When tetragonal gallium monosulfide (GaS) in P42/m, no. 84 is calculated with r2SCAN+rVV10 (remark: or more), the effective hole mass mh* along the direction of largest mass is 50 m₀.
When cubic ThScCu4 in F-43m, no. 216 is calculated with r²SCAN, the ρ_calc is 8.99 g/cc, the energy relative to competing phases is 99 meV/atom, the crystal binding energy relative to isolated atoms is 4.37 eV per atom and the DOS at the Fermi level is 0.97 per eV per atom.
When monoclinic LiMg7Hg7MoSe8S8 in Pm, no. 6 is calculated with r2SCAN+rVV10, the bulk elastic modulus is 50 GPa.
We ran r²SCAN on ZnInAsSe in Pmn21 and found that its formation energy from the elements is -0.59 eV per atom.
When triclinic Ni6Au3Ga2 in P-1, no. 2 is calculated with r²SCAN, the bulk elastic modulus is 165 GPa.
We ran HSE06 on orthorhombic silicon diphosphide in Pnma, no. 62 and found that its theoretical Eg is 2.15 eV. As measured, it has an optical gap of 2.06 eV (5.5 K, A-exciton photoluminescence).
We ran r²SCAN on Y3C2 in C2/m and found that its bulk elastic modulus is 79 GPa.
We ran r²SCAN on trigonal Zr9SiTe15 in P3m1, no. 156 and found that its magnetic moment per atom is 0.00 μ_B/atom.
When Mg4PoSe3 in R3m is calculated with G₀W₀@r2SCAN (with r2SCAN's spin-orbit coupling added), the theoretical G0W0+SOC direct band gap is 1.56 eV and the theoretical minimum direct gap minus fundamental gap from G0W0 with spin-orbit coupling is 0.00 eV.
When Pb2Mn5O12 in P-1 is calculated with r2SCAN+U+rVV10, the max. atomic moment is 2.64 μ_B, the saturation magnetisation μ_0M_s is 0.71 T and the energetic preference for ferromagnetism over the lowest-lying alternative ordering is 1 meV per magnetic atom.
When tetragonal beryllium silicon nitride (BeSiN2) in P-4m2, no. 115 is calculated with r²SCAN, the formation energy from the elements is -1.38 eV per atom.
We ran r2SCAN+U on triclinic VP2O7 in P-1, no. 2 and found that its theoretical Eg is 1.06 eV.
We ran r2SCANh on K7Ti4ON7 in Pmc21 and found that its theoretical Eg is 2.84 eV.
We ran r2SCAN+D4 on AgRhTe4 in P2/m (no spin) and found that its theoretical Eg is 0.00 eV.
When orthorhombic AsP in Pnma, no. 62 is calculated with vdW-DF3-opt2, the ρ_calc is 4.01 g/cc, the energy relative to competing phases is 72 meV/atom and the DOS at the Fermi level is 0.16 per eV per atom.
When Sc7PbB12Bi in P3m1 is calculated with r2SCAN+rVV10, the formation energy from the elements is -0.81 eV per atom.
We ran r²SCAN on tetragonal IrAuGa in P4mm, no. 99 and found that its formation energy from the elements is -0.15 eV per atom.
We ran r²SCAN on BaAc9Ge2S8 in P4/nmm and found that its ρ_calc is 7.09 g/cc, its energy relative to competing phases is 2 meV/atom, its crystal binding energy relative to isolated atoms is 5.34 eV per atom and its DOS at the Fermi level is 0.35 per eV per atom.
When the (100) cubic PtBiSb surface in P213, no. 198 is calculated with RPBE, the H adsorption energy (RPBE) is 0.13 eV.
When orthorhombic copper chromate (CuCrO4) in Cmcm, no. 63 is calculated with r2SCAN+rVV10, the atomic volume is 11.4 Å^3/atom.
We ran r²SCAN on the (111) orthorhombic AcSnGe surface in Cmcm, no. 63 and found that its surface energy γ is 0.54 J m-2.
When orthorhombic Na2CuP in Cmcm, no. 63 is calculated with r²SCAN, the ρ_calc is 3.02 g/cc, the energy relative to competing phases is -38 meV/atom and the crystal binding energy relative to isolated atoms is 2.84 eV per atom.
When the (11-22) surface of Zr3Ta2Ga3C in P63/mcm is calculated with r²SCAN, the E_vac − EF is 3.79 eV.
We ran HSEsol on LuSc22MoSe24S24 in P1 and found that its theoretical Eg is 1.75 eV.
When trigonal MgZrCl6 in P-31c, no. 163 is calculated with a search for hops corrected in HSE06 (with a learned potential, which alone relaxed some or all structures), the activation energy for magnesium migration by the vacancy mechanism along the most favourable path, calculated with HSE06 is 0.88 eV.
We ran r²SCAN on KSc(CO3)2 in I-42d and found that its atomic volume is 13.8 Å^3/atom.
When K4CdAs2 in R-3m is calculated with r2SCAN+rVV10, the atomic volume is 37.6 Å^3/atom. In experiments on it, the volume is 38.42 Å³/atom (diffraction).
We ran r2SCAN+rVV10 on triclinic Au8RuSb7F48 in P-1, no. 2 (remark: the magnetic order is undecided) and found that its magnetic moment per atom is 0.05 μ_B/atom.
When tetragonal Hg3ZnS4 in I-42m, no. 121 is calculated with HSE06, the theoretical lowest direct bandgap is 0.97 eV, the theoretical Eg^SOC is 0.97 eV, the ρ_calc is 6.80 g/cc and the energy relative to competing phases is 7 meV/atom.
We ran the study of adsorption in BEEF-vdW (on RPBE's structures) on the (11-2) monoclinic Cu4Be surface in P21/m, no. 11 (slab: large) and found that its σ_BEEF-vdW(ΔE_ads(Cl)) is 0.17 eV, its BEEF-vdW uncertainty in the adsorption energy of OH is 0.34 eV and its standard deviation of E_ads(Cl) − E_ads(OH) over the BEEF-vdW ensemble is 0.24 eV.
We ran r²SCAN on orthorhombic CuNi2Se6 in Pnnm, no. 58 and found that its atomic volume is 18.9 Å^3/atom.
We ran r²SCAN on monoclinic Sr5CdIr4O18 in C2, no. 5 and found that its ρ_calc is 6.33 g/cc, its energy relative to competing phases is 35 meV/atom and its crystal binding energy relative to isolated atoms is 4.91 eV per atom.